First-principles data

olivine-type Cd<sub>2</sub>GeO<sub>4</sub> [Pnma]
functional: LAK
calculated smallest direct band-gap energy E<sub>g</sub>,dir: 1.77 eV

K<sub>2</sub>CuNbS<sub>4</sub> [Fddd], structure relaxed with r2SCAN+rVV10
functional: B3LYP
calculated smallest direct band-gap energy E<sub>g</sub>,dir: 3.59 eV

chalcopyrite AgGaSe<sub>2</sub>, single point on the r2SCAN geometry
functional: TASK
calculated smallest direct band-gap energy E<sub>g</sub>,dir: 1.53 eV
experiment: band gap = 1.83 eV

HgIn2Se4 [I-4]
functional: PBE0
calculated smallest direct band-gap energy E<sub>g</sub>,dir: 2.09 eV
experiment: band gap = 1.45 eV

RbClO3 [R3m]
functional: rev-vdW-DF2
calculated smallest direct band-gap energy E<sub>g</sub>,dir: 5.04 eV

BaGa<sub>4</sub>Se<sub>7</sub> [Pc], structure relaxed with r2SCAN+rVV10
functional: LAK
calculated smallest direct band-gap energy E<sub>g</sub>,dir: 2.51 eV
experiment: band gap = 2.91 eV (80 K)

KOH [P2<sub>1</sub>/c]
functional: HSE06
calculated smallest direct band-gap energy E<sub>g</sub>,dir: 5.48 eV

CsLu7S11 [Cmce]
functional: r²SCAN
calculated smallest direct band-gap energy E<sub>g</sub>,dir: 2.36 eV